Calculated properties

Formula & Space group & System & Method & Remark & Result & measured \\
\hline
CaGeO3 & R-3, #148 & - & MS1 & - & calculated largest energy gap near the Fermi level 4.457 eV; calculated HOMO-LUMO energy gap ΔEHL 4.457 eV & - \\
Sr2PbO4-type Cd2O4Sn & - & Al(Sn) center, 1 in 4 & LC-ωPBE & doubtful: a hybrid seldom loses a moment, so this one has probably kept a false state from its start & calculated largest energy gap near the Fermi level 3.935 eV; calculated HOMO-LUMO energy gap ΔEHL 0.000 eV; total spin magnetic moment of the cell 0.000 μ_B; largest single-site spin moment (m_max) 0.057 μ_B & - \\
Hf3S8Ti & R-3m, #166 & - & DD-r²SCANH & - & calculated largest energy gap near the Fermi level 1.532 eV; calculated HOMO-LUMO energy gap ΔEHL 1.532 eV & - \\
Na4AgI5 & R-3m & - & LDA & - & calculated largest energy gap near the Fermi level 2.333 eV; calculated HOMO-LUMO energy gap ΔEHL 2.333 eV & - \\
SrCaSn & P31m & - & HSE06 & - & calculated largest energy gap near the Fermi level 0.325 eV; calculated HOMO-LUMO energy gap ΔEHL 0.325 eV & - \\
LiRhSnZr & F-43m, #216 & Pd(Rh) center, 1 in 8 & HSE06 & - & calculated largest energy gap near the Fermi level 1.581 eV; calculated HOMO-LUMO energy gap ΔEHL 0.000 eV & - \\
TiSnS4 & P-3m1 & - & HSE12s & - & calculated largest energy gap near the Fermi level 1.167 eV; calculated HOMO-LUMO energy gap ΔEHL 1.167 eV & - \\
rock-salt OSr & - & Ta(Sr) center, 1 in 16 & LDA & - & calculated largest energy gap near the Fermi level 2.917 eV; calculated HOMO-LUMO energy gap ΔEHL 0.000 eV & undoped OSr (Fm-3m): band gap 6.0 eV \\
Ga5In3P8 & Fmm2, #42 & Si(Ga) center (site 3 of 4), 10% Si & MS-B86bl & - & calculated largest energy gap near the Fermi level 1.332 eV; calculated HOMO-LUMO energy gap ΔEHL 0.000 eV & - \\
NaSc15C12 & R3 & - & HSE06 & - & calculated largest energy gap near the Fermi level 0.884 eV; calculated HOMO-LUMO energy gap ΔEHL 0.000 eV & - \\
ZnTe & F-43m & V substituting for Zn, 6.25% V & HSE06 & - & calculated largest energy gap near the Fermi level 1.022 eV; calculated HOMO-LUMO energy gap ΔEHL 0.680 eV; total spin magnetic moment of the cell 3 μ_B; largest single-site spin moment (m_max) 2.632 μ_B & undoped ZnTe (F-43m): band gap 2.26 eV \\
Sb2SnTe4 & R-3m, #166 & - & r²SCANh & - & calculated largest energy gap near the Fermi level 0.669 eV; calculated HOMO-LUMO energy gap ΔEHL 0.669 eV & - \\
NSbSr2Zn & P21/m, #11 & neutral Sb(Zn) center, 30-atom cell & HSE06 & - & calculated largest energy gap near the Fermi level 0.448 eV; calculated HOMO-LUMO energy gap ΔEHL 0.448 eV; total spin magnetic moment of the cell 1 μ_B; largest single-site spin moment (m_max) 0.177 μ_B & - \\
CuHfNS & R-3m, #166 & - & r²SCAN & - & calculated largest energy gap near the Fermi level 1.120 eV; calculated HOMO-LUMO energy gap ΔEHL 1.120 eV & - \\
S & P212121, #19 & - & HLE16 & - & calculated largest energy gap near the Fermi level 2.163 eV; calculated HOMO-LUMO energy gap ΔEHL 2.163 eV & S (native sulfur, Fddd): band gap 2.6 eV (approximate) \\
Ba2GeSe4 & P21/m, #11 & Pb(Ge) center, 1 in 4 & HSE06 & - & calculated largest energy gap near the Fermi level 1.802 eV; calculated HOMO-LUMO energy gap ΔEHL 1.802 eV & - \\
SrNb2V2O11 & Cm & Hf substituting for V (site 1 of 2), 1 in 4 & DD-PBE0 & - & calculated largest energy gap near the Fermi level 2.998 eV; calculated HOMO-LUMO energy gap ΔEHL 2.998 eV; total spin magnetic moment of the cell 1 μ_B; largest single-site spin moment (m_max) 0.813 μ_B & undoped SrNb2V2O11 (Cm): band gap 2.01 eV (powder, UV-vis diffuse reflectance) \\
hexagonal CdTe & - & Se(Cd) center, 1 in 18 & r²SCAN & - & calculated largest energy gap near the Fermi level 1.246 eV; calculated HOMO-LUMO energy gap ΔEHL 1.246 eV & CdTe (P63mc): band gap 1.47 eV (film, UV-Vis absorption) \\
CsGaSe2 & C2/c, #15 & neutral V(Ga) center, 32-atom cell & PBEsol0 & - & calculated largest energy gap near the Fermi level 2.084 eV; total spin magnetic moment of the cell 1 μ_B; largest single-site spin moment (m_max) 0.282 μ_B & - \\
Bi2CaO6Ti & R3, #146 & Cd(Bi) center (3-fold site), 1 in 6 & sX-LDA & - & calculated largest energy gap near the Fermi level 2.260 eV; calculated HOMO-LUMO energy gap ΔEHL 1.025 eV; total spin magnetic moment of the cell 1 μ_B; largest single-site spin moment (m_max) 0.296 μ_B & - \\
Ca4OCl6 & P63mc & S substituting for O, 1 in 4 & HSE06 & - & calculated largest energy gap near the Fermi level 5.525 eV; calculated HOMO-LUMO energy gap ΔEHL 5.525 eV & - \\
Bi2Sr3 & P-3m1, #164 & Ge(Bi) center, 1 in 12 & HSE06 & doubtful & calculated largest energy gap near the Fermi level 0.211 eV & - \\
CsNa2CuO2 & I4/mmm & neutral Na vacancy, 30-atom cell & HSE06 & - & calculated largest energy gap near the Fermi level 3.153 eV; calculated HOMO-LUMO energy gap ΔEHL 0.000 eV; total spin magnetic moment of the cell 1 μ_B; largest single-site spin moment (m_max) 0.103 μ_B & - \\
BiCl6Li2Tl & R-3, #148 & neutral V(Cl) center, 30-atom cell & DD-RSH-CAM & doubtful & calculated largest energy gap near the Fermi level 3.062 eV & - \\